crystal	space group	system	theory	remark	result	experiment
InP with 1.2×10¹⁵ cm⁻³ Cd at +0.52% strain	-	-	effective-mass theory with HSE06 parameters and dopant level	the next with an even envelope	spacing to the next energy level 25.2 meV	-
D022 tantalum trialuminide(0 0 1)	I4/mmm, No. 139	-	r2SCAN+rVV10	-	E_surf 2.42 J/m²	-
MgSO4	Pnma	(021) surface	r2SCAN	-	ionization potential (IP) 7.96 eV	-
H2N–Si–Si–H dimers at +1.5% strain	-	-	PBE	-	strain plus steric repulsion energy 0.07 eV per dimer	-
iridium trifluoride	C2/m, No. 12	-	r2SCAN+rVV10	-	D_calc 7.78 g/cm³; energy relative to the most stable decomposition products 102 meV/atom; cohesive energy per atom 4.01 eV per atom	-
α-strontium cyanamide	Pnma, No. 62	-	HSE06	-	calculated electronic band gap 4.90 eV	-
Cu: the Cu(100) surface with 1 Cu and 2 Si added, structure 3c4220	-	-	our DFT code (PBEsol)	-	net change in energy since the start -0.10 eV	-
sodium bismuthate	R3c, No. 161	-	r2SCAN+U	-	ΔEf -1.32 eV per atom	-
LaRu	Pm-3m, No. 221	-	r2SCAN	-	net magnetization 0.00 μ_B/atom	-
Pt3Te2	R32, No. 155	-	r2SCAN	-	volume per atom 21.3 Å^3/atom	-
BaLaAu2	Fm-3m	-	PBE	-	D_calc 9.49 g/cm³; energy relative to the most stable decomposition products 120 meV/atom; cohesive energy per atom 3.72 eV per atom; DOS at EF 0.97 per eV per atom	-
WOS2	P4212	-	r2SCAN+D4	-	net magnetization 0.00 μ_B/atom	-
LiBa3Pd6Ag2	R-3m	(0001) surface	r2SCAN	-	work function Φ 2.18 eV	-
GaN: GaN with 1 F, 1 Mg and 2 H added, and 1 Ga and 1 N removed, in charge state +1, structure 4b3dda	-	-	our DFT code (PBEsol)	-	net change in energy since the start -2.01 eV	-
Ca4RhAu15Pb4	R3m, No. 160	-	r2SCAN	the magnetic order is undecided	net magnetization 0.02 μ_B/atom	-
BaIr2B2H(0 0 1)	P4/mmm, No. 123	-	r2SCAN	-	E_surf 0.42 J/m²	-
GaInSb2 subjected to a strain of −2%	-	-	VASP (HSE06, coarse mesh)	-	radiative recombination rate constant B 1.44 10⁻¹⁰ cm³/s; log10 of the direct hhe Auger coefficient -26.14 cm⁶/s; height of the lowest X or L valley 0.231 eV	-
PbCu2SiS4	Pmn2_1, No. 31	-	r2SCAN+rVV10	-	effective mass of electrons 0.64 m₀	-
InSe, doped with 10^17.55 cm⁻³ Cd, grown at 650 °C with anion share 1	-	-	our DFT code (r2SCAN)	in holes, at the solubility limit	log10 of the maximum achievable doping in cm⁻³ 17.44	-
Na7O2Cl3	I4/mmm, No. 139	-	r2SCAN	-	calculated electronic band gap 1.99 eV	-
anti-CdCl2-type diyttrium carbide(10-17)	-	-	r2SCAN+rVV10	-	E_surf 1.17 J/m²	-
HfO2: monoclinic HfO2 with 3 O added, in charge state −2, structure 481c8d	-	-	our DFT code (PBEsol)	-	net change in energy since the start 1.08 eV	-
NaAlGe	P4/nmm, No. 129	-	r2SCAN	-	volume per atom 21.1 Å^3/atom	volume 21.46 Å³/atom (diffraction)
Ca3Si4	P21/m	-	r2SCAN	-	D_calc 2.44 g/cm³; energy relative to the most stable decomposition products 18 meV/atom; cohesive energy per atom 4.08 eV per atom; DOS at EF 0.29 per eV per atom	-